Simulation summary

We ran r²SCAN on cobalt pentlandite (Co9S8) (under biaxial strain of -1.5% in the (110) plane) and found that its ρ is 5.803 g/cm3, its average nearest-neighbour interatomic distance is 2.110 Å, its shortest S–neighbor distance in the first coordination shell is 2.065 Å, its longest S–neighbour distance in the first coordination sphere is 2.315 Å and its (110) out-of-plane strain is 1.217 %. Measurements on unstrained Co9S8 (Fm-3m) find a density of 5.321 g/cm³ (pycnometry). We ran DFT-LDA on HfZrTiN3 (P3m1) (remark: doubtful: it includes the strain energy of another functional's geometry) and found that its E_f is -2.1 eV per atom. We ran PET-OMat-S (machine-learned potential) on Au3Pb (Fm-3m) and found that its V/N is 21 Å³/atom. When Mn3Sc3Sn2 (P-6m2) is calculated with GGA-PBE, the V/N is 19 Å³/atom. When Ga3AlP4 (Cm) (-1% biaxial strain in the (010) plane) is calculated with MS2, the directional harmonic mean hole mass ⟨1/mh*⟩⁻¹ is 0.290 mₑ. We ran PET-OMat-S (machine-learned potential) on wurtzite AlN (P63mc) (+2.4% biaxial strain in the (11-20) plane, other dimensions held) and found that its strain energy per atom is 16.80 meV atom⁻¹ and its average in-plane normal stress (+ tensile, − compressive) is 10.16 GPa. When Ru2TaTi (P4/mmm) (uniaxial [001] strain of -0.5%) is calculated with GGA-PBEsol, the mean lateral strain ε_lat is 0.234 %. We ran GGA-PBEsol on K2O6TaV (Amm2) (under biaxial strain of -2.25% in the (001) plane) and found that its average in-plane normal stress (+ tensile, − compressive) is -7.608 GPa. When AlIn2P3 (I-4m2) is calculated with GGA-PBE, the ρ is 3.967 g/cm3, the average nearest-neighbour interatomic distance is 2.486 Å, the a-axis length is 4.099 Å, the lattice constant c is 17.41 Å and the mean bond length between the P site and its 4 nearest neighbours is 2.513 Å. When Si-I is calculated with AM05, the V/N is 20 Å³/atom. Experiment gives it a volume of 20.02 Å³/atom (diffraction). When BiIn4P2Sb (R3m) is calculated with DFT-LDA, the E_f is -0.1 eV per atom. When K6O7Si2 (P21/c) (+2.4% strain along the [010] axis, no transverse cell relaxation) is calculated with GGA-PBEsol, the electron effective mass is 0.47 mₑ. When Mo2PtNiSi4 (Pm) (on the lattice of Ti2PtNiSi4) is calculated with GGA-PBE, the electronic DOS in a window of about ±0.2 eV centered on the Fermi energy is 0.776 states/eV per atom. When Ruddlesden-Popper Ba2O4Sn (I4/mmm) (under biaxial strain of +1.5% in the (110) plane) is calculated with GGA-PBEsol, the lowest zone-center optical phonon frequency (negative if imaginary) is 75.66 cm^-1, the relative permittivity εr (electronic contribution, averaged over directions) is 4.378 and the polarization-averaged long-wavelength refractive index is 2.092. We ran HSE06@PBE on KLaO6Sn2 (P4/mmm) and found that its computed band gap Eg is 3.2 eV. When GeN8Si5 (I-4) (+2% biaxial strain parallel to (110), zero out-of-plane strain) is calculated with r²SCAN, the electron effective mass is 0.64 mₑ.